[PBEsol] MnFeTe2, 2D form: DOS within ~0.2 eV of E_F = 0.616 states/eV per atom, spin polarization near E_F = 51.33 %, maximum site-projected spin moment = 2.081 μB
[GLLB-SC] SnPtS4 [P3m1, #156]: CBM effective mass = 0.56 mₑ
[SevenNet-l3i5 (machine-learned potential)] YNbO4 (yttrium orthoniobate) [Imm2, #44]: V/N = 22.6 Å³ per atom; vs experimental value: YNbO4 (C2/c): volume 12.36 Å³/atom (diffraction)
[PBE] K4Co8Sn [C2/m, #12]: magnetization M = 1.06 μB/atom
[PBEsol] VSi5C6 [P-4m2, #115], +2.25% uniaxial strain along [001], other dimensions held: mean nearest-neighbour distance = 1.908 Å, shortest C–neighbor distance in the first coordination shell = 1.900 Å, first-shell C bond distance (max.) = 1.955 Å
[HSE06] rock-salt lithium chloride, +1% uniaxial strain along [111]: calculated direct gap E_g,dir = 7.575 eV; vs experimental value: unstrained LiCl (NaCl structure, Fm-3m): band gap 9.5 eV (approximate value)
[PBEsol] Ni3Ag [Cmmm]: crystal density = 9.848 g/cc, mean nearest-neighbour distance = 2.563 Å, unit-cell edge length a = 5.134 Å, b lattice parameter = 7.206 Å, cell length c = 2.588 Å, average nearest-neighbor distance at the 12-coordinate Ni site = 2.568 Å
[PET-OMat-S (machine-learned potential)] Cr2HfCN2 [I4/mmm, #139] (remark: not the ground state): formation energy = -0.56 eV per atom
[LDA] InF3 [Pm-3m], on the lattice of ScF3 (remark: doubtful; without LO-TO splitting): highest-frequency Γ mode without LO–TO splitting = 723 cm-1
[LDA] Ga4AlP5 [R3m, #160], -2.25% biaxial strain in the (0001) plane: calculated band-gap energy = 1.12 eV
[LDA] BiSb6 [C2/m, #12]: DOS within ~0.2 eV of E_F = 0.504 states/eV per atom
[mBJ] Ge3SiO8 [R-3, #148], +1.6% uniaxial strain along [1-100]: calculated direct gap E_g,dir = 3.076 eV
[PBE] Co3Fe [Pm-3m, #221]: V/N = 11.1 Å³ per atom
[r²SCAN] HfNb2N3 [P2/m, #10], at 10 GPa: calculated band-gap energy = 0.00 eV
[LAK] Sr2HfPbO6 [C2/m] (remark: doubtful): orientationally averaged effective hole mass (harmonic average) = 2.297 mₑ
[PBE0@PBE] BaAlGeH [P3m1], -0.75% uniaxial strain along [0001]: calculated band-gap energy = 1.66 eV
[r²SCAN] LiBiBr6 [R-3, #148] (remark: doubtful: it includes the strain energy of another functional's geometry): formation energy = -0.79 eV per atom
[AM05] Pt5InAs [P4/mmm, #123]: formation energy = -0.35 eV per atom
[PBE] PtNiGeSi [Pm]: unit-cell edge length a = 5.435 Å, b lattice parameter = 3.575 Å, cell length c = 6.009 Å, crystal density = 10.08 g/cc, mean nearest-neighbour distance = 2.376 Å, lattice parameter β (conventional cell) = 90.24 °
[PBE] Sc5AlN6 [C2/m, #12], +1% uniaxial strain along [100]: V/N = 11.1 Å³ per atom
[MACE-MPA-0 (machine-learned potential)] Ge5S2Se3 [C2/m, #12], at 1.5 GPa: V/N = 21.2 Å³ per atom
[GLLB-SC] HfZrO4 (hafnium zirconate) [Pc, #7], at 4 GPa: calculated direct gap E_g,dir = 6.984 eV
[PBEsol] Ta2NbWAl12 [Pmmm], at 10 GPa: first-shell W bond distance (max.) = 2.786 Å, ΔV/V_0 = -6.070 %
[PBE] α-strontium disilicide: V/N = 23.5 Å³ per atom; vs experimental value: volume 23.26 Å³/atom (diffraction)
[PBE] PbGeO4 [Cmmm]: lowest optical-branch frequency at the BZ center (negative for an imaginary mode) = 47.76 cm-1
[r²SCAN] Ga3NPAs [P3m1, #156]: V/N = 18.2 Å³ per atom
[PBEsol] Cu2ZnSiSe4 [I-4]: unit-cell edge length a = 5.528 Å, cell length c = 10.92 Å, crystal density = 5.340 g/cc, mean nearest-neighbour distance = 2.352 Å; vs experimental value: Cu2ZnSiSe4 (orthorhombic wurtz-stannite, Pmn21): density 5.25 g/cm³ (calculated from X-ray cell)
[PBE] cubic tungstia, -2% biaxial strain in the (110) plane: V/N = 13.7 Å³ per atom; vs experimental value: unstrained WO3 (P21/c): volume 13.22 Å³/atom (diffraction)
[PBE] Pd3Ru [Pm-3m]: bulk modulus = 201 GPa
[PBEsol] VZr [Pm-3m, #221], -1.2% uniaxial strain along [001] (remark: doubtful): DOS within ~0.4 eV of E_F = 1.212 states/eV per atom
[PBE] Fe6Co5Ni [Cmmm, #65], +2% biaxial strain in the (100) plane, other dimensions held: mean nearest-neighbour distance = 2.489 Å, shortest Ni–neighbor distance in the first coordination shell = 2.507 Å, first-shell Ni bond distance (max.) = 2.507 Å
[PBE] SrCaFeNbO6 [F-43m, #216], at 5 GPa: V/N = 11.5 Å³ per atom